Simulation summary

Compound, Space group, Case, Functional, Remark, Volume [Å³ per atom], observed
zinc chromite (ZnCr₂O₄), I4₁/amd, -, PBE, -, 11, "ZnCr2O4 (Fd-3m): volume 10.32 Å³/atom (298 K, diffraction)"
NO₃Sc₃, R3̄m, -, PBEsol, -, 12, -
AlBFe₃, Pm3̄m, -, LAK, doubtful, 12, -
AlGaSe₃, C2/m, +2% isotropic strain within the (001) plane, PET-OMat-S (machine-learned potential), -, 24, -
Ge₆N₁₁Y₃, P4bm, +1% isotropic strain within the (001) plane, PET-OMAD-S+D3(BJ) (machine-learned potential), -, 13, -
Ag₄Sc, I4/m, at a pressure of 4 GPa, PBEsol, -, 17, Ag4Sc (I4/m) at ambient pressure: volume 17.58 Å³/atom (diffraction)
Bi₄CdGa₄Ni, C222, at a pressure of 1.5 GPa, PET-OMat-S (machine-learned potential), -, 25, -
rutile hafnium dioxide, -, -, PBEsol, -, 12, HfO2 (P21/c): volume 11.53 Å³/atom (diffraction)
CoNiC4, R-3m, -, PBEsol, -, 8, -
Cu₅Ni₂, C2/m, -, PBE, -, 12, -
NiCoSi2, P21, -, SevenNet-0 (machine-learned potential), -, 11, -
zinc pyroarsenate (Zn₂As₂O₇), C2/m, -, MACE-MPA-0 (machine-learned potential), -, 13, "Zn2As2O7 (C2/c): volume 12.13 Å³/atom (240 K, diffraction)"